Crystal; Symmetry; System; expt.; Method; Remark; Result
BC8 C; -; (001)-oriented surface, 4.5 Å film, hydrogen-capped; bulk C (phase not stated): band gap 5.48 eV (extrapolated to 0 K); r2SCAN meta-GGA; -; theoretical band gap 3.31 eV
CoB; Pnma, #62; (001)-oriented surface, 5.8 Å film; -; RPBE; -; near-Fermi-level density of states (DOS, window half-width ≈ 0.2 eV) 0.820 states/eV per atom
BSb; F-43m, #216; (110)-oriented surface, 9.2 Å film; -; RPBE; -; ionization potential (IP) 4.60 eV
BiSb5Te9; Cm; sheet, 1 layer; -; PBE+D3(BJ); -; formation energy from the elements -0.05 eV per atom
ordered W0.5Mo0.5O3; P4mm, #99; neutral Mo_W center, 32-atom cell; -; HSE06 hybrid DFT; -; "theoretical largest spacing between adjacent energy levels near the Fermi level 1.102 eV; theoretical HOMO-LUMO energy gap ΔE_HL 1.102 eV"
ordered Zr0.5Ti0.5O2; I-4m2, #119; (100)-oriented surface, 3.9 Å film; -; DFT (PBEsol); doubtful: it includes the strain energy of another functional's geometry; surface formation energy 0.72 J/m2
Ge2Sb2Se3S2; Cm, #8; -; -; r2SCAN+rVV10; doubtful: it includes the strain energy of another functional's geometry; formation energy from the elements -0.21 eV per atom
Ta2Si; I4/mcm, #140; (101)-oriented surface, 7.8 Å film; -; DFT (PBEsol); -; near-Fermi-level density of states (DOS, window half-width ≈ 0.2 eV) 0.806 states/eV per atom
Li3Ag; P6_3/mmc, #194; (0001)-oriented surface, 4.6 Å film; -; PET-OMAD-S (machine-learned potential); -; surface formation energy 0.60 J/m2
ordered Zr0.5Ti0.5PCl; -; Bi_Ti center in a sheet, 1 in 6; -; DFT-LDA; doubtful; E_vac − E_CBM 5.71 eV
W2MoS5Se; -; Bi_S center (site 4 of 5) in a sheet, 1 in 15; -; WC; -; "net spin magnetisation per cell 0.967 Bohr magnetons; largest atomic spin magnetic moment 0.218 Bohr magnetons"
alpha-LiAlO2; R-3m; -; -; HSE06@PBE; -; theoretical smallest valence-to-conduction band gap at the same k-point 8.043 eV
zircon LuVO4; -; -; -; PET-OMat-S (machine-learned potential); -; highest Γ-point phonon frequency of the simulation cell 879.0 cm⁻¹
B20 CoGe; P213; -; "a = 4.631 Å (cubic B20 (FeSi type), powder, earlier published value); CoGe (Ni3Sn4 type, C2/m): density 8.24 g/cm³ (pycnometric)"; DFT (PBEsol); -; "a 4.575 Å; ρ 9.123 g/cm^3; average nearest-neighbor distance ⟨d_NN⟩ 2.365 Å; shortest interatomic contact 2.365 Å"
Pb4SnSe5; I4/mmm; (100) surface, 4.3 Å film; -; HSE06 hybrid DFT; -; theoretical smallest valence-to-conduction band gap at the same k-point 1.943 eV
Ta3CN2; Amm2, #38; (010)-oriented surface, 4.6 Å film; -; r2SCAN meta-GGA; doubtful: it includes the strain energy of another functional's geometry; surface formation energy 3.42 J/m2
Ag3Al; I4/mmm, #139; -; -; DFT (PBEsol); -; "near-Fermi-level density of states (DOS, window half-width ≈ 0.2 eV) 0.295 states/eV per atom; average electron speed at the Fermi level 10.94 10⁵ m/s"
ordered GaP0.4As0.6; Cm, #8; (010)-oriented surface, 3.9 Å film; -; MACE-MPA-0 (machine-learned potential); -; surface formation energy 0.57 J/m2
LiC; Immm, #71; neutral V_Li center, under -1.2% of biaxial strain in the (001) plane, 32-atom cell, Li-rich; -; DFT (PBEsol); -; ΔE_f 4.27 eV
TiNbP2; Imm2, #44; (100)-oriented surface, 9.9 Å film; -; rev-vdW-DF2; doubtful: it includes the strain energy of another functional's geometry; surface formation energy 2.62 J/m2
InAl2PAs2; Imm2, #44; (100)-oriented surface, 6.1 Å film; -; PBE+D4; -; E_vac − E_CBM 4.92 eV
tetragonal SnO; -; Ga_Sn center, 1 in 16; -; MACE-MPA-0 (machine-learned potential); doubtful: it includes the strain energy of another functional's geometry; substitution energy E_sub 0.58 eV
KZn4As3; P4/mmm, #123; neutral Zn_As center (8-fold site), 32-atom cell, from the pure elements; -; DFT-LDA; doubtful: it includes the strain energy of another functional's geometry; ΔE_f 1.51 eV
VMoN2; P-6m2; (11-20) surface, 5.6 Å film; -; optB88-vdW; -; near-Fermi-level density of states (DOS, window half-width ≈ 0.2 eV) 0.613 states/eV per atom
Mg2AlIn; P2/m; Si substituting for Al, 1 in 8; -; r2SCAN+rVV10; -; substitution energy E_sub 0.37 eV
Cu2SnBi; P-6m2, #187; (11-20)-oriented surface, 8.5 Å film; -; DFT (PBE); doubtful; near-Fermi-level density of states (DOS, window half-width ≈ 0.2 eV) 0.367 states/eV per atom
AlBSbP; I2_12_12_1, #24; -; -; DFT (PBEsol); -; ΔE_mix vs. P-4m2 AlBSb2 and P-4m2 AlBP2 21.96 meV/atom
TaSiC2; P63mc; -; -; DFT (PBEsol); without LO-TO splitting; highest-frequency Γ mode without LO–TO splitting 730 cm⁻¹
hexagonal diamond Sn; P63/mmc; -; Sn (α (gray tin), Fd-3m): band gap 0.0 eV (zero-gap); PBE+D3; -; theoretical band gap 0.00 eV
cubic SrTiO3; Pm-3m; -; band gap 3.2 eV (298 K); DFT (PBE); -; theoretical band gap 1.89 eV
RbZnBr3; P6_3/mmc, #194; -; -; DFT (PBE); -; direction-averaged hole mass m_h (harmonic mean) 1.164 m_0
ZrRuN2; R-3m, #166; (11-20)-oriented surface, 6.6 Å film; -; DFT (PBE); -; work function Φ 3.99 eV